First-principles data

Crystal  Space group  Case  Functional  Result  expt.
monoclinic Hf2Zr2Si4Se3S  Cm  As_Si defect, 1 in 16  LDA  calculated widest gap near the Fermi level 0.201 eV; calculated gap between filled and empty levels 0.000 eV  -
ZnO  -  F_O defect, 1 in 18  PBEsol  calculated widest gap near the Fermi level 0.624 eV; calculated gap between filled and empty levels 0.000 eV  undoped ZnO (P63mc): band gap = 3.37 eV (300 K)
HfZr3O8  Pmm2  neutral O vacancy (site 2 of 6), 24-atom cell  HSE06@PBE  calculated widest gap near the Fermi level 3.536 eV; calculated gap between filled and empty levels 1.976 eV  -
SnGe2SeTe2  P3m1  neutral Ge vacancy (3-fold site), 24-atom cell  PBEsol  calculated widest gap near the Fermi level 0.545 eV; calculated gap between filled and empty levels 0.000 eV  -
Ga2AlN3  Imm2  Sn substituting for Ga, 10% Sn  r2SCAN+rVV10  calculated widest gap near the Fermi level 2.428 eV; calculated gap between filled and empty levels 0.000 eV  Ga2AlN3 (alloy, P63mc): band gap = 4.09 eV (film, photoluminescence peak)
trigonal CdTe  P3m1  Cd_i× defect, 36-atom cell  HSE06@PBE  calculated widest gap near the Fermi level 0.598 eV; calculated gap between filled and empty levels 0.545 eV  undoped CdTe (cubic, F-43m): band gap = 1.45 eV
trigonal ordered Mg0.5Cd0.5Te  P3m1  -  HSEsol  calculated widest gap near the Fermi level 2.062 eV; calculated gap between filled and empty levels 2.062 eV  -
tetragonal InGaY2N4  P-42m  -  PBE0@PBE  calculated widest gap near the Fermi level 2.215 eV; calculated gap between filled and empty levels 2.215 eV  -
rhombohedral Sb2Se3  R-3m  neutral Sb vacancy, 35-atom cell  r2SCAN+rVV10  calculated widest gap near the Fermi level 0.219 eV; calculated gap between filled and empty levels 0.000 eV  undoped Sb2Se3 (orthorhombic, Pnma): band gap = 1.2 eV (0 K, approximate)
In2Ga2AlAs5  R3m  -  PBE0  calculated widest gap near the Fermi level 1.520 eV; calculated gap between filled and empty levels 1.520 eV  -
hexagonal La2O3  P-3m1  -  HSE06@PBE  calculated widest gap near the Fermi level 5.621 eV; calculated gap between filled and empty levels 5.621 eV  band gap = 5.8 eV (hexagonal)
MgZn7O8  Amm2  neutral Zn vacancy (site 2 of 4), 32-atom cell  HSEsol  calculated widest gap near the Fermi level 1.332 eV; calculated gap between filled and empty levels 0.221 eV; net spin moment of the cell 2 μB; largest spin moment on one atom 0.430 μB  -
ZnGa2S4  -  Al_Zn defect in a sheet, 1 in 4  PBE+D3  calculated widest gap near the Fermi level 1.596 eV; calculated gap between filled and empty levels 0.000 eV  -
orthorhombic BaTiO3  Cmm2  V_Ti× defect, under +2.4% of biaxial strain in the (110) plane, 30-atom cell  r2SCAN  calculated widest gap near the Fermi level 2.164 eV; calculated gap between filled and empty levels 0.025 eV  undoped BaTiO3 (tetragonal, P4mm): band gap = 3.3 eV
rhombohedral Ag3BO3  R-3c  Hg_Ag defect, 1 in 12  revPBE+D3(BJ)  calculated widest gap near the Fermi level 0.887 eV; calculated gap between filled and empty levels 0.000 eV  -
monoclinic ordered Zn0.25Cd0.75S  Cm  Zn_Cd× defect (site 1 of 3), 32-atom cell  B3LYP  calculated widest gap near the Fermi level 2.637 eV; calculated gap between filled and empty levels 2.637 eV  -
tetragonal ordered Zr0.5Hf0.5O2  I-4m2  V_Hf× defect, 30-atom cell  PBEsol  calculated widest gap near the Fermi level 3.488 eV; calculated gap between filled and empty levels 0.368 eV  -
monoclinic HfO2  P21/c  -  HSE06@PBE  calculated widest gap near the Fermi level 5.879 eV; calculated gap between filled and empty levels 5.879 eV  band gap = 5.8 eV (monoclinic)
rhombohedral YSc2InN4  R3m  -  LDA  calculated widest gap near the Fermi level 0.640 eV; calculated gap between filled and empty levels 0.640 eV  -
monoclinic Ta3NbN4O4  Cm  -  PBE0@PBE  calculated widest gap near the Fermi level 4.046 eV; calculated gap between filled and empty levels 4.046 eV  -
monoclinic InGa2As3  Cm  Ga_In× defect, 30-atom cell  PBE+D4  calculated widest gap near the Fermi level 0.208 eV; calculated gap between filled and empty levels 0.208 eV  -
moissanite-6H (SiC)  -  P_C defect (site 3 of 3), 1 in 24  r2SCAN  calculated widest gap near the Fermi level 1.240 eV; calculated gap between filled and empty levels 0.000 eV  undoped SiC (6H, P63mc): band gap = 3.03 eV (0 K, indirect)
PbCdTe2  R3m  -  r2SCAN  calculated widest gap near the Fermi level 0.737 eV; calculated gap between filled and empty levels 0.737 eV  -
trigonal InAlAsSb  P3m1  Sn_As defect (next to 4 Al), 11.1% Sn  r2SCANh  calculated widest gap near the Fermi level 0.477 eV; calculated gap between filled and empty levels 0.000 eV  -
rhombohedral Li16Nb2N8O  R-3  V_Li× defect (next to 5 Li, 3 N and 1 O), 27-atom cell  PBEsol  calculated widest gap near the Fermi level 3.344 eV; calculated gap between filled and empty levels 0.000 eV  -
Al2SeS  P-6m2  -  PBEsol+D3(BJ)  calculated widest gap near the Fermi level 1.162 eV; calculated gap between filled and empty levels 1.162 eV  -
orthorhombic Ag2S  Cmcm  under -2.4% of biaxial strain in the (001) plane  HSE06@PBE  calculated widest gap near the Fermi level 2.292 eV; calculated gap between filled and empty levels 2.292 eV  unstrained Ag2S (monoclinic phase I (distorted anti-PbCl2 type), P21/c): band gap = 0.9 eV (synchrotron IR transmission)
rhombohedral Zn2SnGeO6  R3  Sn_Ge× defect, 40-atom cell  HSE06@PBE  calculated widest gap near the Fermi level 2.999 eV; calculated gap between filled and empty levels 2.999 eV  -
cubic ZrPtSi  F-43m  -  HSE06@PBE  calculated widest gap near the Fermi level 1.619 eV; calculated gap between filled and empty levels 1.619 eV  -
monoclinic Zn6S5Se  Cm  -  PBE  calculated widest gap near the Fermi level 1.701 eV; calculated gap between filled and empty levels 1.701 eV  -
SbTiNbO6  P-1  -  HSE03  calculated widest gap near the Fermi level 3.171 eV; calculated gap between filled and empty levels 3.171 eV  -
gamma-In2Se3  P61  -  PBE  calculated widest gap near the Fermi level 1.107 eV; calculated gap between filled and empty levels 1.107 eV  band gap = 2.0 eV (γ, approximate)